First-principles data

PBE run on RuMnTi₂ (P4/mmm, no. 123) finished: atomic volume = 14.0 A^3/atom
LDA run on tetragonal thallium monoselenide finished: atomic volume = 26.1 A^3/atom [experiment: volume = 28.02 Å³/atom (diffraction)]
PET-MAD-S 1.6 (machine-learned potential) run on ordered W₀.₇₅Mo₀.₂₅S₃ (P4, no. 75) (remark: doubtful: it relaxed to a cell whose proportions differ from the given one's by over 8%) finished: atomic volume = 22.6 A^3/atom
EAM (force field) run on CsCl-type iron monoaluminide, uniaxial strain ∥ [001]: -1% finished: atomic volume = 13.4 A^3/atom [experiment: unstrained FeAl (Pm-3m): volume = 12.32 Å³/atom (diffraction)]
PBEsol run on Zn₂Ta (Fd-3m, no. 227) finished: atomic volume = 14.4 A^3/atom
PBEsol run on CoPdOS (R3m, no. 160), (11-20)-plane biaxial strain: -1% finished: atomic volume = 12.4 A^3/atom
PBEsol run on Mo₂W₂ScHf (Imm2, no. 44) finished: atomic volume = 17.7 A^3/atom
PBE run on ordered Sc₀.₅Ga₀.₅N (P-4m2, no. 115) finished: atomic volume = 13.2 A^3/atom
SevenNet-0 (machine-learned potential) run on 3C-silicon carbide finished: atomic volume = 10.5 A^3/atom [experiment: volume = 10.35 Å³/atom (diffraction)]
MACE-MPA-0 (machine-learned potential) run on ordered Cd₀.₂Zn₀.₈Se (R3m, no. 160) finished: atomic volume = 24.9 A^3/atom
PET-MAD-S 1.6+D3(BJ) (machine-learned potential) run on 3R-indium monoselenide, uniaxial strain ∥ [11-20]: +0.75% finished: atomic volume = 29.3 A^3/atom
PET-MAD-S 1.6 (machine-learned potential) run on TiZrBa₂O₆ (P4/mmm, no. 123) finished: atomic volume = 13.8 A^3/atom
GFN1-xTB (tight binding) run on Pb₄GeSeTe₄ (R3m, no. 160) finished: atomic volume = 28.7 A^3/atom
PBEsol run on LuYIn4Ga2 (Pmm2) finished: atomic volume = 21.6 A^3/atom
PBE run on Sc2ZrSiO7 (Cm) finished: atomic volume = 13.5 A^3/atom
r2SCAN run on NaLaPb2O6 (I-42m) finished: atomic volume = 14.5 A^3/atom
PET-OMAD-S (machine-learned potential) run on α-ThSi2-type strontium disilicide finished: atomic volume = 22.0 A^3/atom [experiment: volume = 22.63 Å³/atom (diffraction)]
PBEsol run on Co2GeSi (P21), +1% uniaxial strain along [100] finished: atomic volume = 11.3 A^3/atom
PET-OMAD-S+D3(BJ) (machine-learned potential) run on alpha-zinc phosphide (P4₂/nmc, no. 137), (100)-plane biaxial strain: -1% finished: atomic volume = 17.1 A^3/atom [experiment: unstrained Zn3P2 (P42/nmc): volume = 18.59 Å³/atom (diffraction)]
PBE run on TiVO4 (I-4m2) finished: atomic volume = 11.4 A^3/atom
PET-OMAD-S+D3(BJ) (machine-learned potential) run on Ba2CaMoO6 (I4/m) finished: atomic volume = 14.2 A^3/atom [experiment: Ba2CaMoO6 (Fm-3m): volume = 14.71 Å³/atom (diffraction)]
PBEsol run on ReWO₆ (Pmma, no. 51), uniaxial strain ∥ [100]: +3% finished: atomic volume = 13.5 A^3/atom
TPSS run on VNbTi₂N₄ (R3m, no. 160) finished: atomic volume = 9.7 A^3/atom
PBEsol run on TaNbO5 (Pm), -1.6% biaxial strain in the (001) plane finished: atomic volume = 13.5 A^3/atom